formula & symmetry & case & method & remark & result & expt. \\
\hline
ZnMn2SnO6 & R3 & - & r2SCAN meta-GGA & - & electron effective mass 0.76 electron masses & - \\
Al2GaIn2N5 & R3m, rhombohedral & - & DFT-LDA & - & hole mass (harmonic mean over directions) 0.402 m_e & - \\
MnSnZn & P4/nmm, tetragonal & - & r2SCAN meta-GGA & not the ground state & volume 18.3 Å³ per atom & - \\
Cd2Pb2SeTe3 & P3m1, trigonal & - & WC & - & electron effective mass 0.23 electron masses & - \\
LaNSi2Ti2 & I4/mmm, tetragonal & lattice fixed to that of LaRu2Si2N & HSE06 hybrid DFT & - & density of states within about 0.2 eV of the Fermi level 0.674 states/eV per atom & - \\
Ir3Nb & Pm-3m, cubic & - & HSE06 hybrid DFT & - & density of states within about 0.2 eV of the Fermi level 0.235 states/eV per atom; mean Fermi velocity 8.353 10⁵ m/s & - \\
CCdN2 & R-3m, rhombohedral & -1% equibiaxial strain in (0001) & HSE06 hybrid DFT & - & computed smallest direct gap 3.754 eV & - \\
Al3AsGaN3 & P3m1, trigonal & -0.8% equibiaxial strain in (0001) & HSE06 hybrid DFT & - & lowest optical phonon at the zone centre (negative if imaginary) 63.94 cm⁻¹ & - \\
AlIrMo & Imma, orthorhombic & - & r2SCAN meta-GGA & - & volume 14.7 Å³ per atom & - \\
AgAuTi4 & P4/mmm, tetragonal & - & EAM (force field) & doubtful: it relaxed to a cell whose proportions differ from the given one's by over 8% & elastic constant C44 45.22 GPa; Poisson's ratio (Hill average) 0.375; longitudinal speed of sound in a polycrystal 4.306 km/s; transverse speed of sound in a polycrystal 1.927 km/s; elastic Debye temperature 247.2 K & - \\
CoNiSe6Y2 & R-3, rhombohedral & - & PET-OMat-S (machine-learned potential) & - & bulk modulus 82 GPa & - \\
BaCd2Cs2Se4 & C2/m, monoclinic & uniaxial [100] strain of +1.2% & DFT (PBEsol) & without LO-TO splitting & highest zone-center phonon 193 cm⁻¹ & - \\
O8Si3Ti & P2/m, monoclinic & - & DFT (PBEsol) & without LO-TO splitting & highest zone-center phonon 927 cm⁻¹ & - \\
Al2Bi3Ga3Sb2 & C2, monoclinic & +1.6% equibiaxial strain in (001) & SevenNet-l3i5 (machine-learned potential) & - & lowest optical phonon at the zone centre (negative if imaginary) 47.95 cm⁻¹ & - \\
NaNbOCl4 & C2 & - & rVV10 & - & lowest optical phonon at the zone centre (negative if imaginary) -45.91 cm⁻¹ & - \\
MgHgS2 & C2/m & - & MACE-MPA-0 (machine-learned potential) & - & formation energy -0.73 eV per atom & - \\
GeMgO8P2 & C2/m, monoclinic & ε = +2% along [001], all other strain components zero & r2SCAN+D3(BJ) & - & computed band gap 4.34 eV & - \\
I4In2Sn & C2/m, monoclinic & 2 GPa & r2SCAN meta-GGA & - & volume 36.4 Å³ per atom & - \\
Pd2Ta & Immm, orthorhombic & - & SevenNet-l3i5 (machine-learned potential) & - & volume 16.0 Å³ per atom & volume = 15.36 Å³/atom (diffraction) \\
Cl4Cu2Zn & I-42m, tetragonal & - & DFT (PBEsol) & - & computed band gap 1.32 eV & - \\
Ga2SeSi & I-42d, tetragonal & +1% equibiaxial strain in (100) & r2SCAN meta-GGA & without LO-TO splitting & highest zone-center phonon 408 cm⁻¹ & - \\
AgGaMg2S4 & I-42m, tetragonal & - & DFT (PBEsol) & - & formation energy -0.98 eV per atom & - \\
Mg2CdZnSe4 & P-4m2 & +2% biaxial strain in the (110) plane & DFT (PBEsol) & - & energy relative to the unstrained cell 2.944 meV/atom; mean in-plane stress, positive in tension 0.904 GPa & - \\
CaO6Sc2Sn & R3, rhombohedral & lattice fixed to that of CaY2SnO6 & r2SCAN meta-GGA & - & lowest optical phonon at the zone centre (negative if imaginary) 133.3 cm⁻¹; mean electronic relative permittivity 4.115; long-wavelength refractive index (mean over directions) 2.029; birefringence (extraordinary less ordinary index) -0.085 & - \\